DFT results

Task: estimate the r2SCAN result for RhPtZnSn [Pmmm].
Answer: volume 15.5 Å³ per atom

Q: What does PBEsol give for Ca3SeTe2 [Immm]?
A: The volume is 29.2 Å³ per atom.

Q: What does HSE06 give for Ge5S4Te [I-4m2] (remark: doubtful: it relaxed to a cell whose proportions differ from the given one's by over 8%)?
A: The volume is 23.1 Å³ per atom.

Task: estimate the PBEsol result for aluminium tetraoxycarbide [Cmc21] (ε_[010] = -1%, uniaxial).
Answer: volume 12.4 Å³ per atom
Experiment gives unstrained Al4CO4 (Cmc21) a volume of 12.46 Å³/atom (diffraction).

Task: estimate the optB88-vdW result for TaSi2C3 [I-4m2].
Answer: volume 11.8 Å³ per atom

Task: estimate the PBEsol result for Li3TaS3Te [R3m].
Answer: volume 28.7 Å³ per atom

Task: estimate the r2SCAN result for calcium dicarbide-II.
Answer: volume 16.2 Å³ per atom
As measured, CaC2 (P-1) has a volume of 16.32 Å³/atom (diffraction).

Q: What does r2SCAN give for Zn2PbGeP4 [I-4]?
A: The volume is 21.8 Å³ per atom.

Q: What does PET-OMat-S (machine-learned potential) give for Mn3Pt [Pm-3m]?
A: The volume is 13.1 Å³ per atom.

Task: estimate the SevenNet-l3i5 (machine-learned potential) result for Zr2CuSn [P4/mmm].
Answer: volume 19.9 Å³ per atom

Task: estimate the MACE-MPA-0 (machine-learned potential) result for Mg2Zn3S2Te3 [Imm2].
Answer: volume 27.3 Å³ per atom

Q: What does HSE06 give for LaAgCu4 [F-43m]?
A: The volume is 16.5 Å³ per atom.

Q: What does HISS+SOC give for Ba2SrZn2 [P-3m1]?
A: The volume is 40.2 Å³ per atom.

Q: What does mBEEF give for NiZnAs [F-43m]?
A: The volume is 14.4 Å³ per atom.

Q: What does PBEsol give for Ta2MoB4 [Immm]?
A: The volume is 10.0 Å³ per atom.

Task: estimate the SevenNet-l3i5 (machine-learned potential) result for NbRh [P4/mmm].
Answer: volume 16.1 Å³ per atom
In experiments on NbRh (P4/mmm), the volume is 15.38 Å³/atom (diffraction).

Q: What does MACE-MPA-0 (machine-learned potential) give for Cd5S2Te3 [I-4m2]?
A: The volume is 32.2 Å³ per atom.

Q: What does r2SCAN+D3(BJ)-ATM give for Rb4K4SeS3 [Pm]?
A: The volume is 32.6 Å³ per atom.

Q: What does SCAN+rVV10 give for LiYS2 [I41/amd]?
A: The volume is 20.2 Å³ per atom.

Q: What does r2SCAN give for Sr2SnSe3 [P-3m1]?
A: The volume is 30.0 Å³ per atom.

Task: estimate the optB88-vdW result for sodium tetrahydridogallate [Cmcm].
Answer: volume 12.9 Å³ per atom
In experiments on it, the volume is 13.32 Å³/atom (diffraction).

Q: What does PET-OMat-S (machine-learned potential) give for LaInSe2 [Pmn21]?
A: The volume is 27.4 Å³ per atom.

Task: estimate the PET-OMat-S+D3(BJ) (machine-learned potential) result for GaSb3SeTe5 [Pm].
Answer: volume 29.4 Å³ per atom

Q: What does r2SCAN give for lead disulfide [Pnnm]?
A: The volume is 28.1 Å³ per atom.

Task: estimate the PET-OMAD-S (machine-learned potential) result for Pt2Ag3Au3 [Fmmm].
Answer: volume 16.2 Å³ per atom

Q: What does SevenNet-l3i5 (machine-learned potential) give for Lu2In [P63/mmc]?
A: The volume is 26.6 Å³ per atom.

Task: estimate the PBEsol result for CaYCuAg [F-43m].
Answer: volume 21.9 Å³ per atom

Q: What does r2SCAN+D3(BJ) give for LiScI4 [P2/m]?
A: The volume is 34.4 Å³ per atom.

Task: estimate the r2SCAN result for SrHOBr [P63mc].
Answer: volume 20.2 Å³ per atom

Task: estimate the PBEsol result for K2Sr2AsP [P-4m2].
Answer: volume 33.9 Å³ per atom

Task: estimate the EAM (force field) result for Cu3Al5 [Amm2] (remark: doubtful: it relaxed to a cell whose proportions differ from the given one's by over 8%).
Answer: volume 15.0 Å³ per atom

Q: What does PET-MAD-S 1.6 (machine-learned potential) give for magnesium indium selenide [I-42m] (+1.6% isotropic strain within the (110) plane)?
A: The volume is 29.4 Å³ per atom.